Simulation summary

r2SCAN+U run on CrTiO4(SO4) in No. 143 finished: K_0 = 24 GPa
r2SCAN run on SrAlSi in No. 187 finished: shear elastic modulus = 43 GPa, modulus of elasticity = 102 GPa
Boltzmann equation in r2SCAN, with Zn's mass set to 107.7 run on spinel ZnIn2O4, temperature: 300, mass of: Zn, mass: 107.7 finished: orientation-averaged phonon thermal conductivity at 300 K from the Boltzmann transport equation using r²SCAN and a modified mass for one element = 15.86 W/(m·K), r2SCAN Boltzmann-transport lattice thermal conductivity κ_l along the best-conducting direction at 300 K after mass substitution on one element = 15.86 W/(m·K), smallest principal component of the lattice thermal conductivity tensor at 300 K from the Boltzmann transport equation with r²SCAN and a modified mass for one element = 15.86 W/(m·K), ratio of κ_ph along the most conductive direction to that along the least conductive at 300 K with one element assigned a different mass (Boltzmann transport, r²SCAN meta-GGA) = 1.00, isotopically pure average lattice thermal conductivity at 300 K (r2SCAN, BTE, one element's mass changed) = 16.07 W/(m·K), mean relative phonon linewidth at 300 K (BTE, r2SCAN, one element's mass changed) = 1.57 %
r2SCAN run on Ca2GdRuO6 in P21/c finished: TDDFT reflectance at 58.4 nm = 4.27 %, TDDFT reflectance at 30.4 nm = 3.29 %, TD-DFT optical penetration depth δ_p at λ = 58.4 nm = 11.2 nm, TD-DFT optical penetration depth δ_p at λ = 30.4 nm = 12.6 nm
r2SCAN run on ordered W0.5Mo0.5 in No. 227 finished: E_form = 0.00 eV per atom
PBEsol run on Sr2La2O5 in No. 63 finished: mean atomic volume = 17.1 Å³/atom
r2SCAN run on Ruddlesden-Popper Sr2TiO4 in No. 139 finished: r2SCAN electronic dielectric constant = 4.55; vs measured: electronic permittivity = 4.5 (powder, infrared reflectivity fit)
HSE06 run on Sr2CuCoN2 in No. 47, temperature: 300 finished: four-phonon scattering fraction for heat-carrying phonons at 300 K (BTE, HSE06) = 9.6 %, phonon MFP at 50% of cumulative κ_L at 300 K from the HSE06 Boltzmann transport equation = 38.3 nm
r2SCAN run on SmCuAl in No. 189 finished: spectral width of the hyperbolic region = 0.00 eV, CIELAB chroma C*_ab = 2, L* = 79, color coordinate a* = -1, CIELAB b* = 2, lowest plasma energy ħω_p over all polarisations = 2.65 eV
r2SCAN+rVV10 run on Bi4O7 in P-1 finished: ρ = 9.32 g/cm3, signed distance to the hull of all other phases (positive above) = -9 meV/atom, E_coh = 4.00 eV per atom
BSE on r2SCAN run on cubic HfO2 in Fm-3m finished: X-ray linear dichroism (XLD) at the oxygen K edge = 0.00 Mb, energy of the first O K-edge peak below the conduction band minimum (BSE) = 1.0 eV
AMSET without the carriers' screening of phonons (r2SCAN's bands fitted to HSE06's, with spin-orbit coupling) run on ZnGaPS in No. 160, temperature: 600, bands: hse06, carriers: electrons, doping: 19 finished: Seebeck coefficient calculated with AMSET at 600 K and an electron concentration of 10¹⁹ cm⁻³ = -367 uV/K, n-type PF_max at 600 K calculated with AMSET = 26.4 μW/(cm K²), AMSET power factor at 600 K and optimal electron doping along the most favourable axis = 27.9 μW/(cm K²), n-type power factor anisotropy at 600 K (AMSET, best-axis peak over worst-axis value at the same doping) = 1.1, maximum n-type thermoelectric figure of merit at 600 K for an assumed κ_L = 0.78
r2SCAN+DMFT at 600 K with a fixed double counting, paramagnetic, from the conductivity under 0.5 eV run on Ti2MnB2 in No. 127 finished: effective plasma frequency ω_p from the DMFT optical spectral weight below 0.5 eV = 3.68 eV
r2SCAN, without spin-orbit coupling, averaged at 300 K, over all directions run on Ag2SiP2 in No. 122 finished: direction-averaged hole mass = 0.28 m0
r2SCAN run on Ca2BeN2 in No. 139 finished: magnetic moment per atom = 0.00 Bohr magnetons per atom
HSE06 run on AgTaWO6 in No. 33 finished: calculated band-gap energy = 3.96 eV
phonons at Γ and the response to a field (r2SCAN) run on Al2SnTe in No. 122 finished: total (electronic + ionic) dielectric constant passed to AMSET = 13.5, effective polar optical phonon energy = 30 meV
r2SCAN+rVV10 run on Th2Zn2Te in No. 166 finished: mean atomic volume = 25.7 Å³/atom
strained cells' levels (r2SCAN, without spin-orbit coupling) run on CdP2 in I4122 finished: valence-band deformation potential = 0.6 eV
PBEsol run on Rb2LaCl5 in No. 62, temperature: 300 finished: largest eigenvalue of the κ_l tensor at 300 K (Peierls–Boltzmann equation, DFT-PBEsol) = 0.60 W/(m·K), directionally averaged isotopically pure lattice thermal conductivity κ_lat at 300 K from the Boltzmann transport equation with the PBEsol functional = 0.47 W/(m·K), PBEsol-BTE ratio of four-phonon to total scattering for heat-transporting modes at T = 300 K = 15.9 %, PBEsol BTE phonon MFP at 50% thermal conductivity accumulation at 300 K = 7.9 nm, PBEsol lattice thermal conductivity κ_a at T = 300 K from the Peierls–Boltzmann equation = 0.40 W/(m·K), lattice thermal conductivity along the b axis at 300 K from the Boltzmann transport equation with PBEsol = 0.60 W/(m·K)
HSE06 run on Ba2Fe2OS2F2 in No. 139 finished: calculated band-gap energy = 3.18 eV
r2SCAN run on Si2Se in No. 40 finished: E_form = -0.06 eV per atom
r2SCAN+U run on LaMnSbO6 in No. 149 finished: ρ = 5.74 g/cm3, signed distance to the hull of all other phases (positive above) = -44 meV/atom
HSE06 with spin-orbit coupling where it matters, at 300 K run on defect chalcopyrite HgAl2Te4 finished: hole density-of-states effective mass (HSE06) = 0.48 m0
r2SCAN, harmonic run on LiAg3O2 in No. 72, element: Ag finished: r2SCAN rms vibrational amplitude of Ag per Cartesian direction at 298 K = 0.1184 Å
r2SCAN run on Pb2O3 in No. 14 finished: r2SCAN Boltzmann-transport lattice thermal conductivity κ_l along the best-conducting direction at 300 K = 2.14 W/(m·K)
r2SCAN+U run on K2NiO2 in No. 139 finished: magnetic moment per atom = 0.00 Bohr magnetons per atom
r2SCAN run on LiMg2Ga in No. 225 finished: magnetic moment per atom = 0.00 Bohr magnetons per atom
DD-r2SCANH with spin-orbit coupling run on wolframite InTaO4 in No. 13 finished: calculated band-gap energy = 6.20 eV
r2SCAN run on In5As3S3 in Cm finished: magnetic moment per atom = 0.00 Bohr magnetons per atom
r2SCAN run on Heusler Rh2MnSn finished: second-largest principal plasma energy ħω_p as a fraction of the largest = 1, planar-surface α_s = 49 %, visible light transmission (VLT) at 10 nm film thickness = 31 %, −ε_1/ε_2 at 633 nm = 0.00, reflectance (633 nm) = 46 %, reflectance contrast between polarisations at 633 nm = 0 points
r2SCAN run on In2TiO5 in Pnma, no spin finished: ρ = 6.23 g/cm3, E_coh = 5.36 eV per atom; vs measured: In2TiO5 (Pnma): density = 6280 kg/m³, or 6.28 g/cm³